Task: estimate the rMS-RPBEl result for MgY2Rh2 in Immm (at 1.5 GPa).
Answer: average volume per atom 20.8 Å³ per atom

Q: What does DFT (PBEsol) give for BaNi3O4 in Cmmm?
A: The lowest ω_opt(Γ) (< 0 if imaginary) is -48.93 cm^-1.

Q: What does PET-OMAD-S (machine-learned potential) give for ordered In0.75Al0.25P in R3m?
A: The average volume per atom is 24.1 Å³ per atom.

Task: estimate the r²SCAN+rVV10 result for CrWPt10 in I4/mmm (remark: doubtful).
Answer: net magnetic moment μ 0.24 μB/atom

Task: estimate the DFT (PBEsol) result for Al7PAs6 in R3m.
Answer: n_∞ (orientational average) 3.053

Task: estimate the DFT (PBEsol) result for MgLaNS in P4/mmm (remark: without LO-TO splitting).
Answer: highest Γ-point phonon frequency 296 cm^-1

Q: What does DFT (r2SCAN) give for CuAu2AsS4 in I-42m?
A: The average DOS within approximately ±0.2 eV of the Fermi level is 0.108 states/eV per atom.

Q: What does DFT (r2SCAN) give for KAg3Se2 in P-3m1 (remark: without LO-TO splitting)?
A: The highest Γ-point phonon frequency is 266 cm^-1.

Q: What does DFT (PBEsol) give for SrCu2SiS4 in I-42m ((001) biaxial strain, ε = +1.2%)?
A: The average volume per atom is 19.2 Å³ per atom.

Q: What does DFT (PBEsol) give for TiIrCo4 in F-43m?
A: The average volume per atom is 11.8 Å³ per atom.

Q: What does DFT (r2SCAN) give for CuAl in Pm-3m (+1.6% biaxial strain in the (001) plane) (remark: without LO-TO splitting)?
A: The highest Γ-point phonon frequency is 266 cm^-1.

Task: estimate the DFT (r2SCAN) result for PtCoO2 in R-3m.
Answer: lowest ω_opt(Γ) (< 0 if imaginary) 164.0 cm^-1

Q: What does hybrid DFT (HSE06) give for CsRbLi2Hg2Se4 in Cmm2?
A: The calculated minimum direct band gap is 2.981 eV.

Q: What does DFT (PBEsol) give for CoSi in Pnma?
A: The average volume per atom is 11.3 Å³ per atom.

Task: estimate the DFT (LDA) result for BeZnSe2 in P-4m2.
Answer: average high-frequency dielectric constant 6.704, n_∞ (orientational average) 2.589 and double refraction (n_e − n_o) 0.017

Q: What does DFT (PBEsol) give for VAg4 in Fmmm (remark: doubtful: a missing or small moment may come from starting with too little spin, or none)?
A: The average DOS within approximately ±0.4 eV of the Fermi level is 0.723 states/eV per atom and the highest Gamma-point phonon wavenumber of the calculated cell is 229.7 cm^-1.

Task: estimate the hybrid DFT (HSE06) result for SrCaPtAu in C2.
Answer: average volume per atom 26.3 Å³ per atom

Q: What does hybrid DFT (HSE06) give for CaF2-type NiSi2 ((001) biaxial strain, ε = -1%)?
A: The average volume per atom is 12.9 Å³ per atom.
Measurements on unstrained NiSi2 (Fm-3m) find a volume of 13.17 Å³/atom (diffraction).

Q: What does DFT (PBEsol) give for CuAg2C3N3S3 in Cm?
A: The static dielectric constant ε_0 is 5.8.

Q: What does HISS give for HfAg3S4 in P-43m?
A: The lowest ω_opt(Γ) (< 0 if imaginary) is 36.02 cm^-1.

Task: estimate the PET-OMAD-S (machine-learned potential) result for SrPtGa2Si in I4mm.
Answer: ΔE_f -0.71 eV atom⁻¹

Q: What does revTPSS give for AgCuAl2 in R3m?
A: The average volume per atom is 14.7 Å³ per atom.

Q: What does DFT (PBEsol) give for RuCu2 in Cmcm?
A: The average volume per atom is 12.2 Å³ per atom.

Q: What does DFT (PBEsol) give for TiPtRhZn in I-4m2?
A: The ρλ along the c-axis is 5.498 10⁻¹⁶ Ω m², the Hill-averaged Poisson ratio is 0.323, the polycrystalline longitudinal sound velocity is 5.236 km s⁻¹, the v_t (polycrystal) is 2.679 km s⁻¹ and the Debye temperature (elastic) is 370.4 K.